Calculated properties

1. KCrO2 (space group C2/m): SCAN largest local magnetic moment (spin contribution) 2.802 Bohr magnetons
2. TiHf2NbO8 (space group C2/m): PBE largest local magnetic moment (spin contribution) 0.412 Bohr magnetons
3. Fe2IrPd (space group No. 123), biaxially strained by +1.6% in the (001) plane: r2SCAN largest local magnetic moment (spin contribution) 3.293 Bohr magnetons
4. La3Mn2Co7Ga6 (space group Cmmm): PBE largest local magnetic moment (spin contribution) 2.830 Bohr magnetons
5. V2Ni21C6 (space group No. 225): PBE largest local magnetic moment (spin contribution) 0.000 Bohr magnetons
6. trimanganese tetraoxide (space group No. 43), uniaxial [001] strain of -2.4%, laterally clamped: PBEsol (remark: doubtful: differences from other cells or methods may come from unequal k-meshes, smearings or other settings) largest local magnetic moment (spin contribution) 3.514 Bohr magnetons [experiment: unstrained Mn3O4 (hausmannite, I41/amd): ordered moment = 3.05 μB (for Mn, 29 K, octahedral B site)]
7. SrMnCr4O8 (space group No. 44): PBE+U largest local magnetic moment (spin contribution) 4.670 Bohr magnetons
8. Co3RhAl4 (space group Im-3m), on the lattice of Ru3RhAl4: PBE largest local magnetic moment (spin contribution) 0.000 Bohr magnetons, Poisson's ratio νH in the Hill approximation 0.239, longitudinal wave velocity of the polycrystalline aggregate 5.779 km/s, shear sound speed (polycrystalline) 3.385 km/s, elastic Debye temperature θD 469.1 K, DOS spin polarization near EF 15.89 %
9. DyBi2O4Cl (space group P4/mmm): PBE largest local magnetic moment (spin contribution) 4.827 Bohr magnetons
10. iron(III) tantalate (space group No. 22), +0.8% [100] uniaxial strain: PBEsol largest local magnetic moment (spin contribution) 3.696 Bohr magnetons, strain energy 0.629 meV atom⁻¹, applied uniaxial stress (σ > 0 for tension) 2.182 GPa [experiment: unstrained FeTaO4 (P42/mnm): ordered moment = 2.96 μB (for Fe, 77 K)]
11. SrMnSbF (space group No. 129): TPSS largest local magnetic moment (spin contribution) 3.642 Bohr magnetons
12. La3RuAl2O9 (space group No. 65): PBEsol (remark: doubtful) largest local magnetic moment (spin contribution) 0.343 Bohr magnetons
13. GdLaCo10 (space group No. 47): PBE+U largest local magnetic moment (spin contribution) 7.050 Bohr magnetons
14. Na2H4NiSe2O10 (space group No. 2), biaxially strained by -2% in the (100) plane: mBJ largest local magnetic moment (spin contribution) 1.837 Bohr magnetons
15. CsCrP2Te7 (space group No. 5): PW91 largest local magnetic moment (spin contribution) 2.676 Bohr magnetons
16. Cr2TlO5 (space group No. 31): r2SCAN largest local magnetic moment (spin contribution) 1.910 Bohr magnetons
17. spinel cadmium chromium sulfide, +1% biaxial strain in (001), no Poisson relaxation: PBEsol largest local magnetic moment (spin contribution) 2.938 Bohr magnetons [experiment: unstrained CdCr2S4 (normal cubic spinel, Fd-3m): ordered moment = 3 μB (single crystal, for Cr, 2 K, SQUID magnetometry)]
18. LiCoMnF6 (space group P321): PBE+U largest local magnetic moment (spin contribution) 3.830 Bohr magnetons
19. Ba3FeV2O9 (space group P63/mmc): r2SCAN largest local magnetic moment (spin contribution) 3.830 Bohr magnetons
20. Sc3Mn2Sn7 (space group Cmmm): PBE largest local magnetic moment (spin contribution) 2.350 Bohr magnetons
21. LiMnF3 (space group No. 148): HSE06 (remark: not the ground state) largest local magnetic moment (spin contribution) 4.630 Bohr magnetons
22. EuPd2As2 (space group No. 123): LDA largest local magnetic moment (spin contribution) 6.669 Bohr magnetons
23. Y3Cr6Si2 (space group No. 121): PBE largest local magnetic moment (spin contribution) 2.650 Bohr magnetons
24. Mg24LuEu4 (space group I-43m): PBE+U largest local magnetic moment (spin contribution) 6.790 Bohr magnetons
25. RbNaCuBr4 (space group I-4m2): revPBE (remark: doubtful: the smearing may have much effect on the result) largest local magnetic moment (spin contribution) 0.000 Bohr magnetons
26. Li4Mn3AlO8 (space group C2): r2SCAN largest local magnetic moment (spin contribution) 3.730 Bohr magnetons
27. H2PbFe2As2O10 (space group C2/m), spins ferromagnetic: r2SCAN largest local magnetic moment (spin contribution) 3.953 Bohr magnetons
28. Y2VB2 (space group No. 136): PBE largest local magnetic moment (spin contribution) 0.000 Bohr magnetons
29. Cs4MnAs2Cl12 (space group No. 166), +1.5% [1-100] uniaxial strain: PBE largest local magnetic moment (spin contribution) 4.223 Bohr magnetons
30. K3MnNiO4 (space group No. 63): r2SCAN largest local magnetic moment (spin contribution) 3.590 Bohr magnetons
31. SnNiBr4, 2D sheet: PBEsol (remark: doubtful) largest local magnetic moment (spin contribution) 1.361 Bohr magnetons
32. cubic Sr2NiWO6 (space group Fm-3m): WC largest local magnetic moment (spin contribution) 1.593 Bohr magnetons [experiment: Sr2NiWO6 (I4/m): ordered moment = 1.9 μB (for Ni, give or take 0.2, at 1.5 K, by neutron diffraction, on a powder)]